Computed values

In1 O1 P1 Zn1 (space group Pmc21, No. 26)
functional: MACE-MPA-0 (machine-learned potential)
formation energy: -0.8 eV/atom

K6 O1 Se2 (space group P-3m1, No. 164)
functional: CAM-B3LYP
median energy of the optical transitions: 9.809 eV

Ga2 Pt2 Rh1 (space group Cmmm, No. 65)
functional: WC
remark: doubtful: it includes the strain energy of another functional's geometry
formation energy: -0.5 eV/atom

Mn2FeIr2CoAl2 (space group P-4m2)
functional: HSE
calculated band gap: 0.0 eV

Si2 Ta1 Ti1 (space group P21/m, No. 11), 4/4 superlattice
functional: GGA-PBEsol
calculated band gap: 0.0 eV

Ca1 Mg2 S3 (space group P-3m1, No. 164)
functional: PET-OMat-S+D3(BJ) (machine-learned potential)
shear modulus (Hill average): 50.04 GPa
Young's modulus (Hill average): 122.9 GPa
elastic constant C11: 136.6 GPa
elastic constant C12: 43.68 GPa
elastic constant C13: 43.84 GPa
elastic constant C33: 141.9 GPa

Fe4 Ni1 Pt1 (space group P6/mmm, No. 191)
functional: PET-OMat-S (machine-learned potential)
elastic constant C44: 48.10 GPa
highest zone-centre vibration of the computed cell: 310.1 cm⁻¹
Poisson's ratio (Hill average): 0.377
longitudinal speed of sound in a polycrystal: 6.213 km/s
transverse speed of sound in a polycrystal: 2.763 km/s
elastic Debye temperature: 413.8 K

In1 O3 Sc1 (space group R3c, No. 161)
functional: HSE
volume: 12 Å³/atom

Pd2AlGa (space group P4/mmm), 3 + 3 superlattice
functional: GGA-PBEsol
volume: 14 Å³/atom

cubic CaZrO3 (space group Pm-3m)
functional: GGA-PBEsol
formation energy: -3.2 eV/atom
experiment: CaZrO3 (Pnma): formation enthalpy -1767 kJ/mol (298 K, Kubaschewski's thermochemical tables)

MoP (molybdenum phosphide) (space group Pnma, No. 62)
functional: AM05
remark: doubtful: the average over energy may be far from the value at the Fermi level itself, and can even change the other way
density of states within about 0.4 eV of the Fermi level: 0.589 states/eV per atom

Ag1 Co1 Cu4 (space group C2/m, No. 12), 2/2 superlattice
functional: PBEsol+DMFT
largest lasting moment of a d shell in the paramagnet: 1.102 μB
largest instantaneous moment of a d shell: 1.651 μB
mass enhancement of the quasiparticles: 2.701

PNBrCl (space group Cm), 2 + 2 superlattice
functional: HSE06+D3
volume: 27 Å³/atom

Cu3 Fe1 S2 Se2 (space group P-42m, No. 111), 2/2 superlattice
functional: HSE
formation energy: -0.3 eV/atom

Co2 Ge2 Hf1 (space group I4/mmm, No. 139)
functional: GGA-PBEsol
formation energy: -0.5 eV/atom

Ag2 Al4 Co1 Ni1 (space group Pmmm, No. 47)
functional: GGA-PBEsol
longitudinal speed of sound in a polycrystal: 5.602 km/s
transverse speed of sound in a polycrystal: 2.876 km/s
elastic Debye temperature: 400.8 K

Ir1 Rh3 (space group I4/mmm, No. 139)
functional: PET-MAD-S 1.6 (machine-learned potential)
formation energy: 0.0 eV/atom

SrNiCu2 (space group R3m)
functional: vdW-DF
remark: doubtful: it includes the strain energy of another functional's geometry
formation energy: -0.1 eV/atom

Ca2Pd4SnGeSi2 (space group P4mm), 2 + 2 superlattice
functional: r²SCAN
density of states within about 0.4 eV of the Fermi level: 0.474 states/eV per atom

Cd1 Co2 Cu1 Fe2 Ga1 Ni1 (space group Pmm2, No. 25), 1/1 superlattice
functional: GGA-PBEsol
density: 9.162 g/cm³
mean distance to the nearest neighbour: 2.482 Å
lattice constant a: 3.796 Å
lattice constant b: 3.799 Å
lattice constant c: 6.712 Å
mean distance from Ga to its 12 nearest neighbours: 2.538 Å

TbYCuInC (space group Pmmm), 1 + 1 superlattice
functional: GGA-PBEsol
mean distance from Tb to its 2 nearest neighbours: 2.470 Å

O1-lithium titanium disulfide
functional: LDA
remark: doubtful: it includes the strain energy of another functional's geometry
formation energy: -1.6 eV/atom

WZ indium phosphide
functional: GFN1-xTB (tight binding)
shear modulus (Hill average): 25.60 GPa
Young's modulus (Hill average): 68.20 GPa
elastic constant C11: 103.5 GPa
elastic constant C12: 51.80 GPa
elastic constant C13: 43.16 GPa
elastic constant C33: 126.6 GPa
experiment: InP (F-43m): shear modulus 34 GPa, Young's modulus 89 GPa

NdCo2Cd (space group Pmma)
functional: GGA-PBEsol
volume: 18 Å³/atom